TlInClBr (P4mm), uniaxially strained by +1% along [001]; DFT-PBE; lattice parameter along the a axis 3.968 angstrom; cell length c 8.098 angstrom; ρ_calc 5.660 g/cm³; ⟨d_NN⟩ 3.262 angstrom; shortest bond length from Cl to its first coordination sphere 3.221 angstrom; first-shell Cl bond distance (max.) 4.054 angstrom
sulphur (S) (P3_221), uniaxially strained by -1.5% along [1-100]; PBE+D3(BJ); min. optical phonon freq. at Γ (imag. as negative) 135.8 cm-1
Sn4C3Ge (P3m1); DFT (LDA); volume 17.7 Å³ per atom
Ga4Se3S (Cm); r2SCAN+rVV10; m_h* (harmonic average over directions) 0.353 m0
rock-salt germanium monotelluride; revPBE (remark: doubtful: the gap is so narrow that the bands may be crossed or inverted); calculated electronic band gap 0.14 eV; vs experiment: GeTe (amorphous): optical gap = 0.7 eV (amorphous)
Zn6S5Te (P3m1); DFT-PBE; volume 21.6 Å³ per atom
Pb3Cd2S4Se (R3m); DFT-PBEsol; electron effective mass m* 0.16 m0
LaRu3As2 (P6/mmm); DFT-PBEsol; volume 17.1 Å³ per atom
HfO2 (P42/nmc), +1% uniaxial strain along [001]; HSE06@PBE; calculated minimum direct band gap 6.586 eV; vs experiment: unstrained HfO2 (monoclinic, P21/c): smallest direct gap = 5.61 eV (powder, 300 K, diffuse reflectance)
AgCuMnF6 (P42nm); PBE+U; magnetization M 0.33 μB per atom
YScSi2O7 (C2); DFT-HSE06; calculated minimum direct band gap 6.684 eV
SrPbBr4 (P4/nmm), at 2 GPa; r2SCAN+D3(BJ); calculated minimum direct band gap 3.056 eV